hexagonal Sc$_2$N (P6$_3$mc, no. 186) (biaxial ε$_∥$ = +2.4%, (11$\bar{2}$0) plane) was studied in LDA, where its volume equals 15.8 Å³ per atom.

Within BLYP+SOC, W3MoRu2 (P4/mmm) is found to have a density of states within about 0.2 eV of the Fermi level of 1.181 states/eV per atom.

Within SevenNet-l3i5 (machine-learned potential), monoclinic Ca$_2$N$_2$S (C2/c, no. 15) is found to have a formation energy of -1.17 eV per atom.

Within TM, trigonal Ba$_3$SrTa$_2$O$_9$ (P$\bar{3}$m1, no. 164) (biaxial ε$_∥$ = +2.4%, (10$\bar{1}$0) plane) is found to have an energy relative to the unstrained cell of 9.243 meV/atom and a mean in-plane stress, positive in tension of 4.013 GPa.

monoclinic Cd$_3$HgZn$_2$Te$_6$ (Cm, no. 8) (ε$_{biax}$ = +3% in the (100) plane, all other strains zero) was studied in r2SCAN, where its energy relative to the unstrained cell equals 15.83 meV/atom and its mean in-plane stress, positive in tension equals 2.404 GPa.

body-centered cubic Mo was studied in r2SCAN, where its density of states within about 0.2 eV of the Fermi level equals 0.568 states/eV per atom, its mean Fermi velocity equals 8.395 10⁵ m/s, its Drude plasma energy (mean over directions) equals 8.683 eV and its resistivity times mean free path, ρλ (mean over directions) equals 6.236 10⁻¹⁶ Ω m². Experimentally, Mo (Im-3m) has a plasma energy of 7.46 eV (by Drude fit to optical constants). Experimentally, Mo (Im-3m) has a product of resistivity and mean free path of 7.7 10⁻¹⁶ Ω m² (film, 295 K, by Fuchs' model, Fuchs-Sondheimer fit of resistivity against thickness).

monoclinic Y$_2$H$_2$SeS$_3$ (Pm, no. 6) (+1.5% [010] uniaxial strain) was studied in DD-r²SCANH, where its calculated smallest direct gap equals 4.048 eV.

Within rVV10, monoclinic HfSnSe$_4$ (C2/m, no. 12) is found to have a volume of 26.7 Å³ per atom.

Within LDA (VWN), tetragonal YCoSi (P4/nmm, no. 129) is found to have a calculated band gap of 0.00 eV.

cubic LiLuNiSn (F$\bar{4}$3m, no. 216) (biaxial ε$_∥$ = -2%, (001) plane) was studied in r2SCAN, where its lowest optical phonon at the zone centre (negative if imaginary) equals 142.1 cm⁻¹.

Within r2SCAN, rhombohedral InAl$_4$As$_4$Bi (R3m, no. 160) is found to have a lowest optical phonon at the zone centre (negative if imaginary) of 34.60 cm⁻¹, a mean lattice thermal conductivity at 300 K of 20.50 W/(m K), a lattice thermal conductivity across the c axis at 300 K of 25.94 W/(m K) and a mean lattice thermal conductivity at 300 K with a single isotope of each element of 20.52 W/(m K).

Sr3Zn3BiAs2H3 (R3) was studied in PBEsol, where its bulk modulus equals 51 GPa.

trigonal AgAuTe$_2$ (P3m1, no. 156) was studied in HSEsol+SOC, where its density of states within about 0.2 eV of the Fermi level equals 0.531 states/eV per atom and its mean Fermi velocity equals 6.273 10⁵ m/s.

Within SCAN+rVV10, VWSe2Te2 (P3m1) is found to have a formation energy of -0.41 eV per atom.

Within HSE06, tetragonal CaAu$_3$B (P4mm, no. 99) is found to have a lowest optical phonon at the zone centre (negative if imaginary) of 37.92 cm⁻¹.

Within PET-OMat-S (machine-learned potential), hexagonal Zr$_2$GaC (P6$_3$/mmc, no. 194) is found to have a volume of 17.1 Å³ per atom.

hexagonal Ti$_2$AuNiAl$_2$ (P$\bar{6}$m2, no. 187) was studied in EAM (force field), where its elastic constant C44 equals 12.51 GPa, its Poisson's ratio (Hill average) equals 0.385, its longitudinal speed of sound in a polycrystal equals 4.205 km/s, its transverse speed of sound in a polycrystal equals 1.821 km/s and its elastic Debye temperature equals 239.3 K.

NbSi2 (Cmcm) (+2.4% biaxial strain in the (001) plane) was studied in MACE-MPA-0 (machine-learned potential), where its lowest optical phonon at the zone centre (negative if imaginary) equals 58.48 cm⁻¹.

Within PBE0+SOC, HgPbS2 (P-4m2) (at 1.5 GPa) is found to have a lowest optical phonon at the zone centre (negative if imaginary) of 14.11 cm⁻¹.

Within SG4, rhombohedral Li$_3$TaSSe$_3$ (R3m, no. 160) is found to have a mean electronic relative permittivity of 3.272, a long-wavelength refractive index (mean over directions) of 1.809 and a birefringence (extraordinary less ordinary index) of -0.028.

monoclinic Ga$_3$AlNAs$_3$ (Pm, no. 6) (biaxial ε$_∥$ = +1%, (001) plane) was studied in r2SCAN, where its calculated band gap equals 0.00 eV.

Rb4H2O2BrCl (Pm) was studied in r²SCAN+D3(BJ)-ATM, where its electron effective mass equals 0.42 electron masses.

Within MS2, monoclinic RbPS$_2$ (Cc, no. 9) (remark: doubtful: it includes the strain energy of another functional's geometry) is found to have a formation energy of -0.71 eV per atom.

hexagonal SnReS$_2$Se$_2$ (P$\bar{6}$m2, no. 187) was studied in rVV10, where its density of states within about 0.2 eV of the Fermi level equals 0.487 states/eV per atom, its elastic constant C11 equals 116.3 GPa, its elastic constant C12 equals 74.36 GPa, its elastic constant C13 equals 13.84 GPa, its elastic constant C33 equals 56.42 GPa and its elastic constant C44 equals -10.52 GPa.

tetragonal ordered Mg$_{0.2}$Zn$_{0.8}$Te (I$\bar{4}$m2, no. 119) was studied in SCAN, where its hole mass (harmonic mean over directions) equals 0.257 m_e.

tetragonal Ti$_3$Si (I4/mmm, no. 139) was studied in r2SCAN (remark: without LO-TO splitting), where its highest zone-center phonon equals 335 cm⁻¹.

tetragonal ZrIr$_2$In (P4/mmm, no. 123) was studied in PBEsol, where its formation energy equals -0.54 eV per atom.

InGa3NP2As (Pmm2) (-3% biaxial strain in the (001) plane) was studied in LDA, where its volume equals 18.4 Å³ per atom.

tetragonal Ni$_2$CuAl (P4/mmm, no. 123) was studied in r2SCAN, where its formation energy equals -0.40 eV per atom. In experiments on Ni2CuAl (alloy, Pm-3m), the formation enthalpy is -155.6 kJ/mol (high-temperature direct reaction calorimetry).

Within HSE06, tetragonal LaCo$_2$B$_2$ (I4/mmm, no. 139) (ε$_{biax}$ = -3% in the (001) plane, all other strains zero) is found to have a density of states within about 0.2 eV of the Fermi level of 0.311 states/eV per atom, an energy relative to the unstrained cell of 31.70 meV/atom and a mean in-plane stress, positive in tension of -13.78 GPa.

Within MS2, trigonal AgCu$_4$Al$_3$ (P3m1, no. 156) is found to have a density of states within about 0.2 eV of the Fermi level of 0.305 states/eV per atom.

Within r2SCAN, Ti4Ta4SiGe3 (Amm2) is found to have a volume of 16.9 Å³ per atom.